{"compound": "wurtzite zinc sulphide", "space_group": "P6_3mc, #186", "method": "PET-OMAD-S (machine-learned potential)", "atomic volume [Å3/atom]": 19, "measured": "volume = 19.81 Å³/atom (diffraction)"}
{"compound": "AlCu", "space_group": "R-3m", "method": "EAM (force field)", "atomic volume [Å3/atom]": 13, "measured": "AlCu (C2/m): volume = 14.03 Å³/atom (diffraction)"}
{"compound": "ordered Si0.375Ge0.625", "space_group": "P-43m, #215", "method": "PET-OMAD-S (machine-learned potential)", "atomic volume [Å3/atom]": 22}
{"compound": "Co10Pd5Ni", "space_group": "Pm, #6", "system": "uniaxial [001] strain of +1%", "method": "PBEsol", "atomic volume [Å3/atom]": 12}